DFT results

PET-OMat-S (machine-learned potential) run on CoNiSi4 [R-3m] finished: cell volume per atom = 13.0 Å³/atom
PET-OMat-S (machine-learned potential) run on LaEuP2O8 [I-4m2] finished: cell volume per atom = 13.7 Å³/atom
GFN1-xTB (tight binding) run on In2AlP2As [I-4m2] finished: cell volume per atom = 24.8 Å³/atom
PBEsol run on Y2SiGeO7 [Cm] finished: cell volume per atom = 13.5 Å³/atom
PBE run on ZrVTe8 [P422] finished: cell volume per atom = 30.7 Å³/atom
PBEsol run on umangite (Cu3Se2) finished: cell volume per atom = 16.9 Å³/atom; vs measured: volume = 17.54 Å³/atom (diffraction)
LDA run on Hf4C3N [Pm-3m] finished: cell volume per atom = 11.8 Å³/atom
PET-MAD-S 1.6+D3(BJ) (machine-learned potential) run on antifluorite Li2S [Fm-3m] finished: cell volume per atom = 14.9 Å³/atom; vs measured: volume = 15.62 Å³/atom (diffraction)
MACE-MPA-0 (machine-learned potential) run on HfTa2C3 [Immm] finished: cell volume per atom = 11.5 Å³/atom
PET-OMAD-S (machine-learned potential) run on Al2B3As5 [R3m] finished: cell volume per atom = 17.1 Å³/atom
r2SCAN+rVV10 run on WMoTe4 [Pmn21] finished: cell volume per atom = 26.2 Å³/atom
PBEsol run on MgZn2CdO4 [Pm] finished: cell volume per atom = 13.5 Å³/atom
SevenNet-l3i5 (machine-learned potential) run on hexagonal-diamond Ge [P63/mmc] finished: cell volume per atom = 23.9 Å³/atom; vs measured: Ge (Fd-3m): volume = 22.64 Å³/atom (298 K, diffraction)
PBEsol run on CdZnSe2 [P3m1] finished: cell volume per atom = 25.1 Å³/atom
MACE-MPA-0 (machine-learned potential) run on ZrSnGe2O8 [P-1] finished: cell volume per atom = 10.4 Å³/atom
PBE run on AgCuCl2 [P3m1] finished: cell volume per atom = 23.2 Å³/atom
PET-OMAD-S (machine-learned potential) run on Y2AlSi2 [Immm] finished: cell volume per atom = 19.8 Å³/atom; vs measured: volume = 20.17 Å³/atom (diffraction)
r2SCAN run on Ga3InN4 [Cm] finished: cell volume per atom = 12.4 Å³/atom
rVV10 run on WMoO6 [Pmn21] finished: cell volume per atom = 12.9 Å³/atom
rev-vdW-DF2 run on BeCl2 [P-3m1] finished: cell volume per atom = 17.2 Å³/atom; vs measured: BeCl2 (Ibam): volume = 22.58 Å³/atom (diffraction)
PET-OMat-S (machine-learned potential) run on FePt2Ni [P4/mmm] finished: cell volume per atom = 13.6 Å³/atom
SevenNet-0 (machine-learned potential) run on Ca4Li5Al3 [P2/m] finished: cell volume per atom = 24.3 Å³/atom
PBEsol run on K4SnI6 [Pbam] finished: cell volume per atom = 40.2 Å³/atom
PET-OMat-S (machine-learned potential) run on Ga5PAs2Sb2 [R3m] finished: cell volume per atom = 25.7 Å³/atom